Calculated properties

Compound; Space group; Theory; E_f [eV/atom]; measured
UWB4; Cmmm, orthorhombic; r2SCAN; -0.54; -
Sc2Zr2BiSb; I4mm, tetragonal; r2SCAN; -0.70; -
Tl2CaInCl5; Cmc2_1, orthorhombic; r2SCAN+rVV10; -1.64; -
Pm3AgO6; P-1, triclinic; r2SCAN; -2.84; -
C14H12N2O5; P-1, triclinic; r2SCAN+rVV10; -0.27; -
RaLaCl4; C2/c; r2SCAN+rVV10; -2.75; -
Bi2Mo3O12; C2/c, monoclinic; r2SCAN; -1.91; -
TlAgZrF6; P312, trigonal; r2SCAN; -2.92; -
Os2O5; C2/c, monoclinic; r2SCAN; -1.09; -
NbO2; C2; r2SCAN; -2.69; NbO2 (deformed rutile, I41/a): formation enthalpy = -187.8 kcal/mol (298.15 K, third-law analysis of data at 1100-1300 K, equilibrium with Nb)
MoNi6Au; P4/mmm, tetragonal; r2SCAN; 0.02; -
Ba3LaMg4; P4/mmm, tetragonal; r2SCAN; -0.06; -
Zr3RhPtAuZn3; P-6, hexagonal; r2SCAN; -0.73; -
Fr2LaInBr6; Fm-3m, cubic; r2SCAN+rVV10; -1.83; -
Ca4Pd3Au; P4/mmm, tetragonal; r2SCAN; -0.71; -
NaNpCl5; C2/c; r2SCAN+U; -2.05; -
RbHgScCl6; P-31c; r2SCAN+rVV10; -1.90; -
V5Ir; Cmmm, orthorhombic; r2SCAN; -0.35; -
Y4SiSe2S; P2/m, monoclinic; r2SCAN; -1.88; -
Cs2CuPuBr6; C2/m, monoclinic; r2SCAN+U; -1.72; -
Gd4N2S3; C2/m, monoclinic; r2SCAN; -2.16; -
TlBiSnBr6; P42nm; r2SCAN+rVV10; -0.80; -
CuMnTaO6; P42nm; r2SCAN+U; -2.00; -
SrNiCuSi; P-3m1, trigonal; r2SCAN; -0.41; -
CeMg2TiN4; Pmn21; r2SCAN; -1.38; -
SrCa2Cu9; R-3m, rhombohedral; r2SCAN; -0.07; -
Y2Ga5Al; I4/mmm, tetragonal; r2SCAN; -0.52; -
SrAg3Ga3; P2_1/m, monoclinic; r2SCAN; -0.21; -
Ca2LaRuO6; P21/c; r2SCAN; -2.64; -
CuSbSe2; Pm; r2SCAN+rVV10; -0.16; CuSbSe2 (Pnma): formation enthalpy = -98.4 kJ/mol (at 298 K, by electromotive force measurements)
ScRu2Si; P4/mmm, tetragonal; r2SCAN; -0.72; -
Ag2BiAsTe4; P2/m; r2SCAN+rVV10; -0.07; -